Computed values

[DFT (r2SCAN)] NbSn3S8 (P2/m), two-dimensional (2D) nanosheet, 1 layer: calculated band gap Eg = 0.00 eV
[HSE06+D3(BJ)] Nb2Se3 (P3m1): calculated band gap Eg = 0.00 eV [measured: Nb2Se3 (P21/m): band gap = 0 eV (a metal, no gap)]
[hybrid DFT (HSE06)] Ag3SiTe4 (I-42m), (100) face, 12.3 Å film: calculated band gap Eg = 0.55 eV
[DFT (PBEsol)] MnPt3Sb8 (R-3), (0001) surface, 3.7 Å film (remark: not the ground state): calculated band gap Eg = 0.00 eV
[hybrid DFT (HSE06)] ZrRh5Al4, (101) slab, about 9 Å thick (on the ordered crystal's own axes), with In for the outermost Al: calculated band gap Eg = 0.00 eV
[hybrid DFT (HSE06)] Y4InSe3 (I4/mmm), (100) face, 14.5 Å film: calculated band gap Eg = 0.00 eV
[B1WC] Mg2CdHgZn4Te8 (Amm2): calculated band gap Eg = 1.90 eV
[DFT-LDA] Y8Ag2Ga (C2/m), (100) surface, 8.4 Å film: calculated band gap Eg = 0.00 eV
[hybrid DFT (HSE06)] Ti4Ru5Sn (P4/mmm): calculated band gap Eg = 0.00 eV
[hybrid DFT (HSE06)] Ta4FeRh (P4/mcc), (101) face, 3.9 Å film: calculated band gap Eg = 0.00 eV
[rVV10] CoI3 (R-3), two-dimensional (2D) nanosheet, 3 layers: calculated band gap Eg = 0.70 eV
[hybrid DFT (HSE06)] Rb2NiH4 (I4/mmm), (100) surface, 5.9 Å film: calculated band gap Eg = 3.11 eV
[OFR2] AlGaBi2S4 (C2/m): calculated band gap Eg = 0.00 eV
[HISS] CuInS2 (Pna2_1): calculated band gap Eg = 1.86 eV [measured: CuInS2 (chalcopyrite, I-42d): band gap = 1.5 eV]
[DFT (r2SCAN)] IrCo4Ni3 (P3m1): calculated band gap Eg = 0.00 eV
[HSEsol] Ba4La4Sb3As (Amm2): calculated band gap Eg = 0.00 eV